TaO<sub>2</sub>(ClO<sub>2</sub>) in No. 4 was studied in r2SCAN+rVV10, where its volume equals 14 A^3/atom.

ZrGeSb in P4/nmm was studied in r2SCAN+rVV10, where its volume equals 21 A^3/atom.

β-MoO<sub>3</sub> in No. 14 was studied in r2SCAN+D4, where its volume equals 13 A^3/atom. Measurements on MoO3 (Pnma) find a volume of 12.69 Å³/atom (diffraction).

PO<sub>2</sub> in No. 146 (without spin polarization) was studied in DFT-HSE06, where its volume equals 17 A^3/atom.